Simulation summary

Al2Cu6CoPt3 [Cm]
functional: HSE03
calculated energy gap: 0.00 eV

Ga2Hf6Si [P4/mmm]
functional: r2SCAN meta-GGA
calculated energy gap: 0.00 eV

CH6F6N3P [R-3m]
functional: DFT-LDA
calculated energy gap: 5.31 eV

Pd4AuSc [F-43m], using the ErAuPd4 cell parameters
functional: HSE06 hybrid DFT
calculated energy gap: 0.00 eV

BaCoO2H [P4/mmm]
functional: sX-LDA
calculated energy gap: 0.00 eV

SnMg2S4 [I-42m]
functional: r2SCAN meta-GGA
calculated energy gap: 2.99 eV
measured: SnMg2S4 (orthorhombic, Pnma): band gap 2.05 eV (approximate)

Rh4Zr4SbAs3 [P-43m], uniaxially strained by -1.5% along [001]
functional: HSE06 hybrid DFT
calculated energy gap: 1.55 eV

Al3Cr [I4/mmm], +2% strain along [001], no Poisson relaxation
functional: GGA-PBEsol
remark: not the ground state
calculated energy gap: 0.00 eV

AlInTi2 [P4/mmm]
functional: r2SCAN+SOC
calculated energy gap: 0.00 eV

beryllium monoxide [Fm-3m]
functional: mBJ+SOC
calculated energy gap: 9.89 eV
measured: BeO (wurtzite, P63mc): band gap 10.6 eV

benitoite-type BaSi4O9
functional: GGA-PBEsol
calculated energy gap: 4.46 eV

Hf3GeN2 [P63/mmc]
functional: WC
calculated energy gap: 0.00 eV

Al3Ru4Mo [Pmmm]
functional: GGA-PBEsol
remark: doubtful: it relaxed to a cell whose proportions differ from the given one's by over 8%
calculated energy gap: 0.00 eV

GaFeCu2Se4 [I-42m]
functional: GGA-PBEsol
calculated energy gap: 0.00 eV

FeRu2Nb [P4/mmm]
functional: HSE06 hybrid DFT
calculated energy gap: 0.00 eV

Sn2Mg2PAs3 [Cc]
functional: r2SCAN meta-GGA
calculated energy gap: 0.00 eV

Mo2W3Ta2 [R-3m], +2% equibiaxial strain in (0001), other strain components zero
functional: HSE06 hybrid DFT
calculated energy gap: 0.00 eV

Sn2SSe3 [C2/m], ordered C2/m structure with 39% unlike-atom pairs
functional: HSE06+D3(BJ)
calculated energy gap: 2.41 eV

Na5CuO2Te [P4/mmm], +2.4% shear strain between [100] and [001]
functional: HSE06 hybrid DFT
calculated energy gap: 2.71 eV

TaLaSrBaO6 [Cm], +3% strain along [001], no Poisson relaxation
functional: HSE06 hybrid DFT
calculated energy gap: 5.11 eV

Cu2Co [P-3m1], (0001) plane strained biaxially by +3%
functional: PBEsol+DMFT
calculated energy gap: 0.00 eV

cubic barium ruthenium trioxide
functional: LAK
calculated energy gap: 0.00 eV

ZnO2 [Pa-3], +3% uniaxial strain along [111]
functional: HSE06 hybrid DFT
calculated energy gap: 4.31 eV
measured: ZnO2 (Pa-3): band gap 4.6 eV (nanostructure, optical absorption)

TaMn2CoO6 [P1]
functional: HSE06 hybrid DFT
calculated energy gap: 1.71 eV